{"compound": "tetragonal Al3IrLa", "space_group": "I4mm", "system": "(100) facet, 6.4 Å slab", "method": "GGA-PBEsol", "theoretical band gap [eV]": 0.00}
{"compound": "orthorhombic BaO8Sr3", "space_group": "Immm", "method": "HSE", "theoretical band gap [eV]": 4.35}
{"compound": "orthorhombic Cr3V", "space_group": "Cmcm", "system": "(001) facet, 8.1 Å slab", "method": "r2SCAN+rVV10", "theoretical band gap [eV]": 0.00}
{"compound": "hexagonal MgNiO2", "space_group": "P-6m2", "method": "r²SCAN", "remark": "doubtful: the run may have ended in a false, metastable or unconverged electronic or spin state", "theoretical band gap [eV]": 0.00}
{"compound": "cotunnite plumbous chloride", "system": "(001) facet, 19.9 Å slab", "method": "DFT-LDA", "theoretical band gap [eV]": 2.65, "lab value": "PbCl2 (Pnma): band gap = 4.86 eV (probably a direct gap, at an unstated temperature, from optical spectra, on microcrystals embedded in NaCl)"}
{"compound": "triclinic Cl6HgK2Mn", "space_group": "P-1", "system": "(110) facet, 10.8 Å slab", "method": "r2SCAN+rVV10", "remark": "not the ground state; doubtful: the cells may differ in a second way, such as a distortion that only some of them made, so their differences needn't come from the stated change", "theoretical band gap [eV]": 2.22}
{"compound": "TaNO", "space_group": "I41md", "method": "OFR2", "theoretical band gap [eV]": 1.55, "lab value": "TaNO (P21/c): band gap = 2.4 eV (powder, metal-loaded photocatalyst)"}
{"compound": "Nb2CoNi3", "space_group": "P63/mmc", "method": "HISS", "theoretical band gap [eV]": 0.00}